Computed values

## aluminate sodalite Ca4Al6O12S
DFT-r2SCAN results
bulk elastic modulus: 95 GPa

## W2OsB2 (space group Pnnm), (110) slab
DFT-r2SCAN results
work function φ: 4.81 eV

## Ag16Ga7Al8BSe32 (space group I-4)
HSEsol results
E_form: -0.63 eV per atom

## TaTe7S16 (space group R-3m)
HSE06+D3 results
volume: 23.1 A^3/atom

## GaSbSe3 (space group Cmc21)
r2SCAN+rVV10 results
magnetization M: 0.00 μB per atom

## CaMgPt2P2 (space group Pmc21)
DFT-r2SCAN results
density: 7.82 g cm⁻³
signed distance to the hull of all other phases (positive above): 2 meV per atom
energy of cohesion: 4.73 eV per atom
electronic DOS g(EF): 0.16 per eV per atom

## Ba3ZnO4 (space group Pnma)
an optimally tuned hybrid (PBE-based) results
short-range HFX fraction αSR (tuned): 22.8 %
Wannier function spread (tuning orbital): 1.89 Å²

## SmInS3 (space group Pmc21)
r2SCAN+rVV10 results
lowest formation energy of an AB + BA antisite defect pair: 1.96 eV

## Mn4FeGa (space group Cmmm)
DFT-r2SCAN results
area-weighted mean surface energy from the Wulff construction: 1.787 J/m2
Wulff shape flatness: 1
elongation of the equilibrium crystal shape: 1.04
Wulff crystal sphericity: 0.95
energy of formation of a 5 nm nanocrystal: 0.073 eV per atom

## Lu2SeS2 (space group Immm)
the study of doping limits (r2SCAN+rVV10, against HSE06's band edges) results
n-type dopability limit below the conduction-band minimum (CBM): -0.76 eV
Fermi-level limit for hole doping, measured upward from the top of the valence band: 0.63 eV

## hafnium pentatelluride (HfTe5) (space group Cmcm)
vdW-DF3-opt2 results
volume: 33.0 A^3/atom
observed: volume 32.95 Å³/atom (diffraction)

## BaY2NiO5 (space group Immm)
r2SCAN+U results
computed Eg: 2.72 eV
observed: band gap 2.3 eV (photoemission and inverse photoemission)

## Cd2SiTe4 (space group I-42m)
DFT-HSE06 results
computed Eg^dir: 2.38 eV
computed band gap in the presence of spin-orbit coupling: 2.07 eV

## NaMg4Pd5 (space group P4/mmm)
DFT-PBEsol results
shear modulus: 36 GPa
tensile modulus: 94 GPa

## Ag2ZnSnTe4 (space group I-4), neutral Te vacancy, Te-rich
r2SCAN+rVV10 results
energy of formation: 1.70 eV

## Pb4SnTeS4 (space group R3m)
DFT-r2SCAN results
E_form: -0.57 eV per atom

## FePd5 (space group Cmmm)
DFT-r2SCAN results
max. atomic moment: 3.60 μ_B
magnetisation μ0M: 0.70 T
magnitude of the spin polarization at the Fermi level: 66 %
energy gain of the FM state over the most stable alternative spin configuration: 72 meV per magnetic atom

## cubic potassium aluminate
DFT-r2SCAN results
volume: 15.9 A^3/atom
observed: KAlO2 (Pbca): volume 14.35 Å³/atom (300 K, diffraction)

## PaIr3 (space group Pm-3m)
r2SCAN+rVV10 results
magnetization M: 0.00 μB per atom

## Ca5ZnO6 (space group C2/m)
an estimate of Ce³⁺'s light (r2SCAN+U ΔSCF and a learned potential's force constants, scaled to measurement) results
estimated Ce³⁺ 5d→4f emission energy: 2.23 eV

## Zn8Fe4SbO4(PO4)7 (space group P1)
r2SCANh results
remark: the magnetic order is undecided
max. atomic moment: 3.50 μ_B
magnetisation μ0M: 0.29 T
energy gain of the FM state over the most stable alternative spin configuration: 0.0 meV per magnetic atom

## gallium borate (GaBO3) (space group P3121), (01-12) slab
DFT-r2SCAN results
specific surface energy: 0.68 J/m2

## Ti2Be2Ga (space group Cmmm), (010) slab
DFT-r2SCAN results
work function φ: 4.80 eV

## Zr5Se8 (space group Cm)
r2SCAN+D4 results
magnetization M: 0.00 μB per atom

## MgMo3S4 (space group P-1)
r2SCAN+rVV10 results
volume: 17.5 A^3/atom

## Ta2Mn3Ru (space group P63/mmc), (11-20) slab
DFT-r2SCAN results
work function φ: 4.17 eV

## pseudowollastonite-type strontium metasilicate, (10-1) slab
HSE06, as a correction to r2SCAN results
electron affinity χ calculated with HSE06: 1.58 eV
ionization energy of the lowest-energy surface (HSE06): 7.99 eV

## ScRhAl (space group Pnma), (100) slab
DFT-r2SCAN results
work function φ: 3.15 eV

## Cu16Zn7MnSn8Se24S8 (space group P1)
DFT-HSE06 results
computed Eg: 0.88 eV

## A15 Nb3Te, (110) slab
DFT-r2SCAN results
work function φ: 3.91 eV

## Cu2Ga2TeS3 (space group C2)
DFT-r2SCAN results
E_form: -0.58 eV per atom

## BaBe3O4 (space group P-62c)
DFT-r2SCAN results
bulk elastic modulus: 144 GPa